| crystal | symmetry | case | functional | result | lab value |
|---|---|---|---|---|---|
| orthorhombic Ga2GeTe | Pmc21 | - | r2SCAN+rVV10 | largest principal effective mass of holes 0.83 m0; splitting between the top two valence bands at the VBM 0.03 eV; smallest vertical gap to the next band up among states near the conduction band edge 0.07 eV; minimum splitting between the top two valence bands near the VBM 0.01 eV; heavier-carrier mean m* 0.71 m0 | - |
| Li4AgCl5 | I4/mmm | temperature: 300, carriers: electrons, doping: 19 | strained cells' stresses (r2SCAN+rVV10) | longitudinal (P-wave) modulus fed into AMSET 65 GPa | - |
| Be2B3P7O24 | P-4 | - | r2SCAN+rVV10 | lowest zone-center optical phonon frequency 90 1/cm; highest Γ-point phonon frequency including LO–TO splitting 1342 1/cm | - |
| Sr2SnB6S12 | R-3 | - | r2SCAN meta-GGA | ρ 2.70 g/cm³; energy above the lowest-energy combination of other phases 16 meV per atom; cohesive energy 4.67 eV/atom | - |
| orthorhombic Sn4AuRb3 | Imm2 | - | HSE06 hybrid DFT | calculated min. direct gap 0.72 eV | - |
| orthorhombic germanium difluoride | P212121 | - | r2SCAN+D4 | ρ 3.92 g/cm³; energy above the lowest-energy combination of other phases 11 meV per atom | density = 3.64 g/cm³ (orthorhombic, 298 K) |
| tetragonal SnInPd2Ba | P4/nmm | - | r2SCAN meta-GGA | formation energy from the elements -0.72 eV/atom | - |
| orthorhombic ScHoB4 | Pmmm | - | phonons alone in r2SCAN, at 300 K | r2SCAN electron mean free path at 300 K 9.9 nm | - |
| hexagonal Bi3K3Cs | P63/m | - | r2SCAN meta-GGA | formation energy from the elements -0.41 eV/atom | - |
| tetragonal Ga2Th | I41/amd | - | r2SCAN meta-GGA | average volume per atom 22.2 Å3/atom | volume = 21.95 Å³/atom (diffraction) |
| trigonal Sc2NH2 | P-3m1 | - | linear response in PBEsol | electron-phonon coupling strength 0.29 | - |
| Ba2Au2Te | R-3m | - | r2SCAN+rVV10 | ρ 7.83 g/cm³; energy above the lowest-energy combination of other phases 43 meV per atom; cohesive energy 4.18 eV/atom; N(EF) 0.27 per eV per atom | - |
| orthorhombic SnTiZn4O8 | Pmc21 | - | PBE0 | calculated min. direct gap 4.16 eV; calculated band gap in the presence of spin-orbit coupling 4.15 eV; ρ 5.87 g/cm³ | - |
| tetragonal Cu4KSe3 | P4/mmm | - | linear response in r2SCAN | electron-phonon coupling strength 0.32 | - |
| gamma-TeO2 | P212121 | - | HSE06 hybrid DFT | calculated band gap Eg 4.25 eV | TeO2 (amorphous): optical gap = 3.79 eV (bulk glass) |
| Pb3V4O13 | P3 | - | r2SCAN meta-GGA | average volume per atom 16.0 Å3/atom | - |